Calculated properties

PbO (lead oxide) in Fm-3m, cubic by HSE06 -> formation energy from the elements -0.8 eV per atom; vs lab value: PbO (red, P4/nmm): formation enthalpy -52.4 kcal/mol (298 K)
chalcopyrite ZnSnP2 by a calculation of effective masses (r²SCAN on HSE06's structure, without spin-orbit coupling) -> m_h* along the lightest direction 0.42 mₑ, largest principal effective mass of holes 0.43 mₑ, energy separation between the highest and second-highest valence bands at the VBM k-point 0.01 eV, minimum interband spacing to the next-higher band over near-edge electron states 0.36 eV, minimum splitting between the top two valence bands near the VBM 0.00 eV, larger of mean m_e* and mean m_h* at the r²SCAN level 0.42 mₑ
AuAlTe2 (gold aluminum telluride) in Ibam, orthorhombic by r²SCAN+D4 -> total magnetic moment per atom 0.0 μB per atom
Re8RuAl2Si3 (rhenium ruthenium aluminum silicide) in P4mm, tetragonal by time-dependent r²SCAN -> main peak position of the TDDFT energy-loss function 26.1 eV
PtSn3SiO4 in R3m, rhombohedral by HSE06 -> calculated direct gap E_g^dir 0.87 eV
Heusler YPd2Pb by r2SCAN -> calculated density 10.55 g/cm³, formation energy with respect to competing phases 11 meV per atom, cohesive energy of the solid 4.53 eV per atom, DOS at the Fermi level 0.46 per eV per atom
Li5AsS4Cl2 in Amm2, orthorhombic by r2SCAN -> formation energy from the elements -1.3 eV per atom
CuGaSnSe4 in I-4 by r2SCAN -> clamped-ion permittivity ε_∞ computed with the r2SCAN functional 9.03
K2SrCu intermetallic in P-3m1, trigonal by r2SCAN -> mean atomic volume 50 Å3/atom
Sb2Se2S in R-3m by r²SCAN+rVV10, averaged at 300 K -> mean hole effective mass m_h* 0.19 mₑ
Sr3Mn4Hg2P6 (strontium manganese mercury phosphide) in C2/m, monoclinic by r²SCAN+rVV10, averaged at 300 K -> mean hole effective mass m_h* 0.39 mₑ
Ta2Pt2GaAl in P-4m2 by HSE06 -> ε_inf 17.20, lowest optical phonon frequency at Γ 121 cm⁻¹, frequency of the highest optical mode at the Γ point (LO–TO splitting included) 324 cm⁻¹
Ti2GeSi3 in C2, monoclinic by r2SCAN -> electrical resistivity at 300 K 12 μΩ-cm
LiZn2BO4 in Pmn21 by r2SCAN -> mean longitudinal optical phonon energy ħω_LO 82 meV
Ca3SnH2 (calcium tin hydride) in Cmcm, orthorhombic by the Wannier-Mott model (on r²SCAN's masses and permittivity) -> exciton radius in the hydrogenic Wannier-Mott model 35.6 Å, E_b (Wannier-Mott) 0.018 eV
BI3 in P63/mmc by r²SCAN+D4 -> minimum splitting between the top two valence bands near the VBM 0.58 eV, m_h* along the lightest direction 0.87 mₑ, largest principal effective mass of holes 4.06 mₑ, energy separation between the highest and second-highest valence bands at the VBM k-point 0.71 eV, limited conduction-band density-of-states mass 2.62 mₑ
Co3Cu2Be2Al2 in I4mm by r2SCAN -> total magnetic moment per atom 0.0 μB per atom
Li5Pt2 intermetallic in P4/mbm, tetragonal by r²SCAN+rVV10 -> charge-current spin polarization P_j (majority spin positive) 0.0 %, Fermi velocity (RMS average) 8.00 10⁵ m/s, minimum plasma frequency over all directions 3.30 eV, resistivity–mean free path product 14.3 10⁻¹⁶ Ω m², resistivity × electron MFP, best axis 6.8 10⁻¹⁶ Ω m², resistivity scaling figure of merit ρ_0 × λ (worst axis) 31.6 10⁻¹⁶ Ω m²
SrYPt2Sb2 (strontium yttrium platinum antimonide) in P-3m1, trigonal by r2SCAN -> electrical resistivity due to phonon scattering at 300 K in the direction of highest conductivity, calculated with r²SCAN 22.97 μΩ-cm, ρ_max/ρ_min over crystal directions in r2SCAN 54.86, phonon-limited resistivity at 77 K from the Ziman formula (r2SCAN) 7.27 μΩ-cm, temperature coefficient of the phonon-limited resistivity at 300 K in r2SCAN 0.344 % per K, Drude relaxation time at 300 K (r2SCAN) 11.9 fs, plasma energy ħω_p (r2SCAN) 3.48 eV
Ti2O3(CNO)2 in Cm, monoclinic by r²SCAN, of the electrons alone, at long wavelengths -> linear birefringence 0.380, refractive index (RI) 2.175
Sn2P2Se6 in R-3, rhombohedral by HSE06 -> calculated direct gap E_g^dir 1.76 eV; vs lab value: Sn2P2Se6 (Pc): band gap 2.0 eV (77 K)
Li4CdP2 in R-3m by HSE06 -> calculated direct gap E_g^dir 2.13 eV
PrOsC2 in Amm2 by PET-OMat, quasi-harmonic to first order (on a structure that the potential relaxed and DFT didn't) -> average linear thermal expansion coefficient at 300 K (machine-learning potential) 0.4 10⁻⁶/K, average linear CTE (300–1000 K, MLIP) 0.6 10⁻⁶/K, average Grüneisen parameter at 300 K from a machine-learning potential 0.06, α_a(300 K) from a machine-learned interatomic potential 4.5 10⁻⁶/K, b-axis CTE at 300 K (ML potential) -12.1 10⁻⁶/K, linear thermal expansion coefficient α_c at 300 K calculated with a machine learning interatomic potential 8.7 10⁻⁶/K
SrZnSi (strontium zinc silicide) in P63/mmc, hexagonal by PBEsol -> minimum plasma frequency over all directions 1.10 eV, free-carrier plasma frequency along the direction where it is highest 2.53 eV, Fermi velocity (RMS average) 4.18 10⁵ m/s, resistivity–mean free path product 49.4 10⁻¹⁶ Ω m², resistivity × electron MFP, best axis 37.7 10⁻¹⁶ Ω m², resistivity scaling figure of merit ρ_0 × λ (worst axis) 130.6 10⁻¹⁶ Ω m²